Nb3W6Ta2Mo [Immm], at 4.5 GPa
functional: r2SCAN+SOC
average DOS within approximately ±0.4 eV of the Fermi level: 0.549 states/eV per atom

LiLaTi₂O₆ [R3, #146]
functional: vdW-DF-C09
hole eff. mass (directional harmonic avg.): 2.901 m0

C₄Cl₃CoO₄Si [R3, #146], uniaxially strained by +0.75% along [11-20]
functional: r2SCAN+D3(BJ)
strain energy per atom: 0.022 meV/atom
axial stress under uniaxial loading (tensile positive): 0.041 GPa

In3Ga4P4As3 [R3m], -1.5% biaxial strain in the (0001) plane
functional: SevenNet-l3i5 (machine-learned potential)
strain energy per atom: 4.179 meV/atom
average in-plane stress (tensile positive): -1.842 GPa

PdO2F2 [P-1]
functional: r2SCAN
calculated direct band gap: 1.213 eV

TiCu₂Pt [P4/mmm, #123], using the TiRu₂Pt cell parameters
functional: r2SCAN
magnetic moment: 0.3 Bohr magnetons per atom

BaFeO₂H [P4/mmm, #123]
functional: WC
average DOS within approximately ±0.2 eV of the Fermi level: 0.433 states/eV per atom
spin polarisation near the Fermi level: -48.60 %
largest local magnetic moment (spin contribution): 2.387 μB

Mg₂Ta₂O₇ [C2/m, #12]
functional: PBEsol
calculated direct band gap: 3.942 eV

Li₂SrAsP [I4mm, #107]
functional: PET-MAD-S 1.6 (machine-learned potential)
mean atomic volume: 19 Å³ per atom

PdCu₂Cd₂ [R-3m, #166]
functional: r2SCAN
average DOS within approximately ±0.2 eV of the Fermi level: 0.295 states/eV per atom
second-order elastic constant C11: 175.9 GPa
second-order elastic constant C12: 98.63 GPa
second-order elastic constant C13: 85.79 GPa
second-order elastic constant C33: 149.7 GPa

Ag₃Mn₃VS₈ [R-3m, #166], (0001)-plane biaxial strain: +1.5%
functional: PBEsol+DMFT
calculated E_gap: 0.0 eV

La₂Sc₃GaN₆ [Pm, #6]
functional: HSE06
average distance from the La site to its 6 nearest neighbors: 2.515 Å

WNiRu₃ [Cm, #8]
functional: PBEsol
mean atomic volume: 13 Å³ per atom

AgYPo2 [P4/mmm]
functional: PET-MAD-S 1.6 (machine-learned potential)
mean atomic volume: 31 Å³ per atom

KRhF₆ [R-3, #148], (10-10)-plane biaxial strain: +1%
functional: HSE06
magnetic moment: 0.2 Bohr magnetons per atom

TeSeO₄ [Ima2, #46], (100)-plane biaxial strain: -4.5%
functional: DD-r2SCANH
calculated E_gap: 4.4 eV

1T-palladium diselenide, uniaxially strained by +1% along [1-100]
functional: r2SCAN
mean atomic volume: 21 Å³ per atom
lab value: unstrained PdSe2 (Pbca): volume 21.20 Å³/atom (diffraction)

AuS₂I [C222₁, #20]
functional: PET-OMat-S+D3(BJ) (machine-learned potential)
remark: without LO-TO splitting
highest-frequency Γ mode without LO–TO splitting: 610 cm-1

C₃₂H₃₄N₂O₂S₂ [P-1, #2], P = 4.5 GPa
functional: rVV10
remark: doubtful: the cell isn't fully relaxed
lowest optical phonon frequency at Γ (imaginary shown as negative): 58.93 cm-1

Ag3Sn [Imm2]
functional: PBEsol
mean atomic volume: 18 Å³ per atom
lab value: Ag3Sn (Pmmn): volume 18.49 Å³/atom (diffraction)

Ba₂IrScO₆ [Fm-3m, #225]
functional: PBEsol+SOC
remark: doubtful: a missing or small moment may come from starting with too little spin, or none
magnetic moment: 0.0 Bohr magnetons per atom

Na2Bi2O2SSe [P4mm]
functional: LDA
ΔE_f: -1.2 eV per atom

GeAs2Te4 [R-3m], R-3m order with 20% unlike pairs
functional: vdW-DF2
average DOS within approximately ±0.4 eV of the Fermi level: 0.190 states/eV per atom

Co4Sb4SeS3 [R3]
functional: SevenNet-0 (machine-learned potential)
mean atomic volume: 17 Å³ per atom